Calculated properties

According to PET-MAD-S 1.6 (machine-learned potential), In₃As₂Sb [P2/m] has an energy of formation of -0.09 eV per atom.

According to PBE, Mn₂Co₄HgGe [R3̄m] has a net moment of 1.10 μB per atom.

At the GLLB-SC level, cubic BaZrO3 [Pm-3m] (+2.4% uniaxial strain along [111], other dimensions held) shows a calculated smallest direct gap of 6.209 eV. In experiments on unstrained BaZrO3 (cubic perovskite, Pm-3m), the smallest direct gap is 4.89 eV (UV-visible transmittance).

At the GW (G₀W₀@PBE) level, Mg2SSe [P-4m2] (+1% uniaxial strain along [110]) shows a calculated band gap of 4.34 eV.

At the HSE06 level, orthorhombic tridymite (SiO₂) [C222₁] (+1.6% uniaxial strain parallel to [100]) shows a calculated smallest direct gap of 7.296 eV. Measurements on unstrained SiO2 (P42/mnm) find an optical gap of 8.75 eV (single crystal, 290 K, optical absorption threshold).

At the PBEsol level, ordered PbZr₀.₅Ti₀.₅O₃ [I4mm] (+1% (001) biaxial strain) shows a lattice constant a of 5.717 Å, a lattice constant c of 8.208 Å, a density of 8.039 g/cm³, a mean distance to the nearest neighbour of 2.055 Å, a shortest distance from Zr to its first shell of neighbours of 1.939 Å and a longest distance from Zr to its first shell of neighbours of 2.296 Å.

At the LDA level, PbTi₂SiO₈ [P3m1] (under 2 GPa pressure) shows a calculated smallest direct gap of 2.378 eV.

According to PBEsol, Ca₃NbCAs₂ [P6̄m2] has a volume of 22.4 Å³ per atom.

According to r2SCAN, CoNiSi4 [P4/mmm] has a density of states within about 0.2 eV of the Fermi level of 0.173 states/eV per atom.

According to PBE+D3(BJ), orthorhombic Sb₂Se₃ [Pnma] ((100) in-plane biaxial strain of +3%, no out-of-plane cell relaxation) has a mean electron mass of 0.29 electron masses. In experiments on unstrained Sb2Se3 (Pnma), the electron mass is 2.2 m_e.

According to r²SCAN+D3(BJ), Nb2Mo2S5Se3 [P3m1] (+2.4% biaxial strain in the (0001) plane) has a lattice constant a of 3.371 Å, a lattice constant c of 24.81 Å, a density of 5.271 g/cm³, a mean distance to the nearest neighbour of 2.498 Å, a shortest distance from S to its first shell of neighbours of 2.453 Å and a longest distance from S to its first shell of neighbours of 2.461 Å.

At the PBEsol level, ordered Hf₀.₅Zr₀.₂₅Ti₀.₂₅O₂ [P4̄2m] (ε = -3% along [110], all other strain components zero) (remark: doubtful) shows an energy relative to the unstrained cell of 10.23 meV/atom.

According to PBE, Ag₅CuSn₂ [Pmm2] (-3% (100) biaxial strain) (remark: doubtful) has an energy relative to the unstrained cell of 11.58 meV/atom.

At the r2SCAN level, ordered Ta₀.₅Nb₀.₅Cr₂ [F4̄3m] shows a density of states within about 0.2 eV of the Fermi level of 0.928 states/eV per atom.

At the rigid-ion Morse (force field) level, GeSi₂O₆ [C2] (ε = +2.4% along [001], all other strain components zero) shows an energy relative to the unstrained cell of 1.810 meV/atom and a uniaxial stress, positive in tension of 1.731 GPa.

At the LDA level, γ′-Fe₄C (AFM, alternating (111) planes) shows a density of states within about 0.4 eV of the Fermi level of 1.590 states/eV per atom and a largest spin moment on one atom of 2.974 μB.

According to PBE, ordered In₀.₅Ga₀.₃₇₅Al₀.₁₂₅N [Pm] ((001) in-plane biaxial strain of +2%, no out-of-plane cell relaxation) has a mean distance to the nearest neighbour of 2.043 Å, a shortest distance from Al to its first shell of neighbours of 1.910 Å and a longest distance from Al to its first shell of neighbours of 2.005 Å.

At the PBE level, ZnSnO₃ [Ibam] shows a volume of 17.8 Å³ per atom.

According to rev-vdW-DF2, PdSe₂ [Pa3̄] (-1.2% uniaxial strain parallel to [001]) has a volume of 20.1 Å³ per atom. Experiment gives unstrained PdSe2 (Pbca) a volume of 21.20 Å³/atom (diffraction).

At the PBEsol level, V₂H [I4₁/amd] (-3% (001) biaxial strain) shows a volume of 8.9 Å³ per atom.

According to MACE-MPA-0 (machine-learned potential), RuW₂NbO₈ [Cmmm] (remark: doubtful: it relaxed to a cell whose proportions differ from the given one's by over 8%) has a bulk modulus of 178 GPa.

At the HSE06@PBE level, BaSr₂Sn₃O₉ [P4/mmm] (+2.4% uniaxial strain parallel to [110]) shows a calculated band gap of 2.68 eV.

At the PET-OMat-S (machine-learned potential) level, omega-Zr shows a bulk modulus of 96 GPa. In the lab, it shows a bulk modulus of 104 GPa (ultrasonic interferometry at 6.9-10.9 GPa).

At the PBE level, ordered Cd₀.₅Zn₀.₅Se [P4̄m2] shows a shear modulus (Hill average) of 19.70 GPa, a Young's modulus (Hill average) of 52.82 GPa, an elastic constant C11 of 83.56 GPa, an elastic constant C12 of 31.45 GPa and an elastic constant C13 of 48.21 GPa.

According to RPBE, ordered Zr₀.₄Ti₀.₆N [I4/mmm] (+0.75% (001) biaxial strain) has a volume of 11.1 Å³ per atom.

At the PBE level, Cu₂AuAl [Fm3̄m] shows a calculated band gap of 0.00 eV.

At the optB88-vdW level, PtSeTe [P3m1] (under 1 GPa pressure) shows a volume of 23.6 Å³ per atom.

According to WC, BaFe2HfO6 [R32] (remark: not the ground state) has a net moment of 0.77 μB per atom.

At the HSE06 level, a nanosheet of MoTe₂ (-1% equibiaxial in-plane strain) shows a calculated band gap of 1.65 eV.

According to PBE, rock-salt LiCl [Fm-3m] (+1.6% uniaxial strain along [001]) has an energy relative to the unstrained cell of 0.493 meV/atom and a uniaxial stress, positive in tension of 0.565 GPa.

According to r2SCAN, Zr₄VCr₂N₇ [C2/m] has a density of states within about 0.4 eV of the Fermi level of 0.289 states/eV per atom, a spin polarisation near the Fermi level of 19.28 % and a largest spin moment on one atom of 2.514 μB.

At the PBE level, ZrWO₄ [P2/c] shows a density of states within about 0.4 eV of the Fermi level of 0.614 states/eV per atom.